Calculated properties

Formula & Space group & System & Functional & Result & expt. \\
\hline
TiNbN2 & #141 & - & MACE-MPA-0 (machine-learned potential) & V/N 10.2 Å^3/atom & - \\
Ba2ZrTiO6 & #225 & - & rigid-ion Morse (force field) & V/N 13.7 Å^3/atom & - \\
BaCo2P2O8 & #148 & - & DFT (PBE) & V/N 12.5 Å^3/atom & volume 12.15 Å³/atom (298 K, diffraction) \\
AgAlTe2 & #156 & (11-20) facet, 4.4 Å film & DFT (PBEsol) & E_vac − E_VBM 5.60 eV & - \\